Computed values

r²SCAN+rVV10 run on NiPt₃Ti₄Ge₄ [R3m] finished: volume per atom = 17 Å³/atom
OFR2 run on Ba3PbTa2O9 [P-3m1] finished: volume per atom = 16 Å³/atom
vdW-DF3-opt2 run on Zn₂RuY₃ [P4/mmm] finished: volume per atom = 21 Å³/atom
GGA-PBEsol run on MgScIrCu [F-43m] finished: volume per atom = 16 Å³/atom
SevenNet-l3i5 (machine-learned potential) run on InCuSc [F4̄3m] finished: volume per atom = 21 Å³/atom
SevenNet-l3i5 (machine-learned potential) run on vanadium [Fddd] finished: volume per atom = 13 Å³/atom; vs lab value: V (Im-3m): volume = 13.86 Å³/atom (diffraction)
r²SCAN+rVV10+SOC run on hexagonal tungsten disilicide [P6₂22], [11̄00] axis strained uniaxially by +1% finished: volume per atom = 13 Å³/atom; vs lab value: unstrained WSi2 (I4/mmm): volume = 13.48 Å³/atom (diffraction)
EAM (force field) run on Co₉TiTa₂ [P3̄m1], (0001) biaxial strain, ε = +1.5% finished: volume per atom = 13 Å³/atom
HSE06 hybrid DFT run on RhSrBaGe [R3m] finished: volume per atom = 35 Å³/atom
r2SCAN meta-GGA run on ScGa₅InSb₇ [R3m] finished: volume per atom = 31 Å³/atom
HSE06 hybrid DFT run on HgF2 [Pnma] finished: volume per atom = 14 Å³/atom; vs lab value: HgF2 (Fm-3m): volume = 14.17 Å³/atom (diffraction)
GGA-PBEsol run on SrClBr [P4/nmm] finished: volume per atom = 30 Å³/atom
GGA-PBEsol run on TiW₃C₄ [P6̄m2] finished: volume per atom = 10 Å³/atom
HSE06 hybrid DFT run on Ga₄Sb₃P [P4̄3m] finished: volume per atom = 27 Å³/atom
r2SCAN meta-GGA run on Li2Tl2STe3 [C2] finished: volume per atom = 31 Å³/atom
MS1 run on Al₄Nb [R3̄m] finished: volume per atom = 17 Å³/atom